DFT results

Hf3Si3N8 (R3) / PBEsol / static dielectric constant 19.1
Cs2Cu2TiSe4 (P42/mcm), at 0.5 GPa / PBEsol / electron effective mass 0.76 electron masses
Ag4ClI3 (#8), at 0.5 gigapascals / PBEsol / theoretical band gap 1.02 eV
AlGaSe3 (#31) / PBE / hole mass (harmonic mean over directions) 1.012 m_e
zinc-blende SnSb / r2SCAN / theoretical band gap 0.00 eV; vs experiment: SnSb (alloy, R-3m): band gap 0 eV (metallic, no gap)
Sr3Si2Sb4 (C2/c) / PBEsol / formation energy -0.61 eV per atom
TiIn3O6 (R3) / PET-OMat-S (machine-learned potential) / lowest optical phonon at the zone centre (negative if imaginary) 102.4 cm⁻¹
TiO2 (#152), ε_[11-20] = +0.5%, uniaxial / r2SCAN (remark: doubtful) / hole mass (harmonic mean over directions) 1.706 m_e; vs experiment: unstrained TiO2 (anatase, I41/amd): hole mass 0.8 m_e (298 K)
CrLaSb3 (#57) / PBE / density of states within about 0.4 eV of the Fermi level 0.550 states/eV per atom / spin polarisation near the Fermi level 17.69 % / largest spin moment on one atom 2.530 μB; vs experiment: ordered moment 1.91 μB (single crystal, for Cr, 10 K, neutron diffraction)
AlGa5In2N8 (#156), under biaxial strain of +0.8% in the (0001) plane / PBE / theoretical smallest direct gap 0.612 eV
Sr2SbVO6 (#123) / MACE-MPA-0 (machine-learned potential) / volume 13.2 Å³ per atom
Ni3LaB4O12 (#155) / LDA / density of states within about 0.4 eV of the Fermi level 0.311 states/eV per atom / spin polarisation near the Fermi level 72.17 % / largest spin moment on one atom 0.800 μB
Pb2HfTiO6 (Pmm2) / MACE-MPA-0+D3(BJ) (machine-learned potential) (remark: without LO-TO splitting) / highest zone-center phonon 703 cm⁻¹
PbAu4GeP4 (#38), under biaxial strain of +0.75% in the (010) plane / PET-OMat-S (machine-learned potential) / volume 21.2 Å³ per atom
H2PbAlO2F3 (P-1) / PBE / lattice constant a 5.048 Å / lattice constant b 6.473 Å / lattice constant c 6.936 Å / density 5.197 g/cm³ / mean distance to the nearest neighbour 1.491 Å / shortest distance from O to its first shell of neighbours 0.982 Å; vs experiment: a = 6.27, b = 6.821, c = 5.057 Å (X-ray diffraction, on the paper's own axes), density 5.47 g/cm³ (artroeite, single crystal, X-ray cell)
ThNi5 (P6/mmm), -0.75% biaxial strain in the (0001) plane / PBEsol / volume 13.3 Å³ per atom; vs experiment: unstrained ThNi5 (P6/mmm): volume 13.96 Å³/atom (diffraction)
PbMgLi2 (#225) / MACE-MPA-0 (machine-learned potential) / volume 20.2 Å³ per atom; vs experiment: volume 19.49 Å³/atom (diffraction)
MoWSe3Te (#156), uniaxially strained by -2.4% along [0001], zero transverse strain / PBE+D3(BJ) / hole mass (harmonic mean over directions) 0.888 m_e / energy relative to the unstrained cell 3.182 meV/atom / uniaxial stress, positive in tension -2.059 GPa
rock-salt AgCl, under biaxial strain of +1.5% in the (110) plane / r2SCAN / theoretical smallest direct gap 3.611 eV; vs experiment: unstrained AgCl (Fm-3m): smallest direct gap 5.15 eV
YAg2P2 (I4/mmm) / PBEsol (remark: without LO-TO splitting) / highest zone-center phonon 322 cm⁻¹
Ga2Al3YN6 (#156), -3.6% biaxial strain in (0001), no Poisson relaxation / PBE (remark: doubtful: the gap is so narrow that the bands may be crossed or inverted) / theoretical smallest direct gap 0.684 eV
Cs2TaBiS6 (Fm-3m) / PET-OMAD-S (machine-learned potential) / volume 27.1 Å³ per atom
GeSi3 (P3m1), +2% biaxial strain in the (10-10) plane, other dimensions held / HSE06 / theoretical smallest direct gap 1.150 eV
SnZrBa4O8 (#12) / PBE / theoretical smallest direct gap 3.781 eV
SnSi6C7 (#160) / SevenNet-0+D3(BJ) (machine-learned potential) / volume 11.1 Å³ per atom
ZnCdTe2 (#25), under biaxial strain of +1% in the (001) plane / PBE0@PBE / theoretical smallest direct gap 2.166 eV
Au4GdSi2 (#131) / PBE+U / largest spin moment on one atom 6.900 μB
InAlN2 (#123) / PBEsol (remark: doubtful) / electron effective mass 0.32 electron masses
WVS4 (R3m), on the lattice of WMoS4 / PBE+D3(BJ) / density of states within about 0.2 eV of the Fermi level 0.306 states/eV per atom / spin polarisation near the Fermi level -37.26 % / largest spin moment on one atom 0.708 μB
Na2Sb2TeSe3 (#6) / PBEsol / shortest distance from Na to its first shell of neighbours 2.932 Å / longest distance from Na to its first shell of neighbours 3.154 Å
TiVO3 (R3c), on the lattice of CrVO3 / PBEsol / density of states within about 0.2 eV of the Fermi level 0.499 states/eV per atom / spin polarisation near the Fermi level 60.93 % / largest spin moment on one atom 0.906 μB
Sn3Si5 (P-43m), at 2 GPa / r2SCAN / lattice constant a 5.816 Å / density 4.192 g/cm³ / mean distance to the nearest neighbour 2.453 Å / mean distance from the Sn site to its 4 nearest neighbours 2.565 Å